Calculated properties

Q: What does HSE give for As3Mg3Pb2Sb3Sn [Cm, #8]?
A: The V/N is 31.7 A^3/atom.

Q: What does r²SCAN+D3(BJ) give for C8H8N2O2 [C2/c, #15] (at 1.5 GPa)?
A: The unit cell dimension a is 9.476 Å, the lattice parameter b is 10.57 Å, the c-axis lattice parameter is 7.499 Å, the theoretical density is 1.652 g/cm3, the ⟨dNN⟩ is 1.116 Å and the minimum distance from C to its nearest neighbors is 1.080 Å.
In experiments on C8H8N2O2 (C2/c), a = 10.186, b = 11.051, c = 7.654 Å (133 K, on the paper's own axes).

Task: estimate the r²SCAN result for Au3Co3Mn2 [Pmmm, #47].
Answer: magnetic moment per atom 1.68 μB per atom

Task: estimate the PET-MAD-S 1.6+D3(BJ) (machine-learned potential) result for O8SiSrV2 [P-3m1, #164].
Answer: min. optical phonon freq. at Γ (imag. as negative) -76.52 cm⁻¹